First-principles data

Within PET-OMAD-S (machine-learned potential), PtAg3 [Pm-3m] is found to have a volume of 16.1 Å³ per atom.
trigonal SbAs5P6 [P31m, no. 157] was studied in HSE06+D3(BJ) (remark: doubtful: it relaxed to a cell whose proportions differ from the given one's by over 8%), where its volume equals 20.9 Å³ per atom.
cubic TiRhCuSn intermetallic [F-43m, no. 216] was studied in r2SCAN, where its volume equals 15.4 Å³ per atom.
tetragonal InAl2P3 (indium aluminum phosphide) [I-4m2, no. 119] (under uniaxial strain of +1% in the [001] direction) was studied in PET-OMat-S (machine-learned potential), where its volume equals 22.6 Å³ per atom.
Within PET-MAD-S 1.6 (machine-learned potential), trigonal Ti2WC2Si [P3m1, no. 156] is found to have a volume of 12.0 Å³ per atom.
Within rigid-ion Morse (force field), hexagonal BaMg7O8 (barium magnesium oxide) [P-6m2, no. 187] is found to have a volume of 11.3 Å³ per atom.
rhombohedral elemental antimony [R-3m, no. 166] ((10-10) biaxial strain, ε = +1.5%) was studied in PBEsol, where its volume equals 30.4 Å³ per atom. In experiments on unstrained Sb (R-3m), the volume is 30.20 Å³/atom (diffraction).
Within r2SCAN, FeB [P-6m2] is found to have a volume of 8.0 Å³ per atom. In the lab, FeB (Pnma) shows a volume of 8.23 Å³/atom (300 K, diffraction).